| formula | space group | case | experiment | method | remark | calculated bandgap energy [eV] |
|---|---|---|---|---|---|---|
| In4Se3S | P3m1 | P3m1 order with 0% unlike pairs | - | PBE+D3 | - | 0.4 |
| zinc-blende CdTe | #216 | -1% uniaxial strain along [001] | unstrained CdTe (cubic, F-43m): band gap 1.44 eV (direct) | DFT-LDA | - | 0.4 |
| PbSnAs2 | R3m | - | - | HSE06@PBE | doubtful: the step to a band edge, which was taken from another method's bands, may not hold here | 0.6 |
| MgCdZnO3 | Cmc21 | - | - | WC | - | 0.9 |
| CdIn2Se4 | #5 | - | CdIn2Se4 (P-42m): band gap 1.55 eV (photocurrent spectral response in a photoelectrochemical cell) | HSEsol | - | 1.7 |
| Pb4S3Se | - | nanosheet | - | DFT-LDA | - | 0.8 |
| Cd6Se5Te | #8 | +0.8% biaxial strain in the (100) plane | - | DFT (PBEsol) | - | 0.5 |
| Hf3AuZn2 | #164 | - | - | LAK | - | 0.0 |
| SbVSe4 | - | nanosheet, +1.6% uniaxial strain in its plane, at right angles to a shortest lattice vector | - | DFT-LDA | - | 0.0 |
| KLaHf2O6 | #38 | started as Cm | - | HSE06@PBE | - | 5.6 |
| GaAl2P3 | #36 | Cmc21 order with 44% unlike pairs | - | MS2 | - | 2.2 |
| YSc2GaN4 | #160 | on the lattice of YSc2InN4 | - | HSE06+D3(BJ) | - | 1.7 |
| In4Al2B2Sb3As5 | Amm2 | +1.12% shear strain between [100] and [010] | - | DFT (PBEsol) | - | 0.0 |
| Li2ZnSnH8 | P-1 | at 5 GPa | - | PBE0 | - | 3.1 |
| AuCuAl2O4 | #187 | at 9 GPa | - | DFT (PBE) | - | 1.2 |
| InAlN2 | P3m1 | - | Al0.5In0.5N (alloy, wurtzite, P63mc): optical gap 2.56 eV (film, sputtered on sapphire, degenerate n-type 10^20-10^21 cm-3, Burstein-Moss shifted) | DFT (PBE) | - | 0.3 |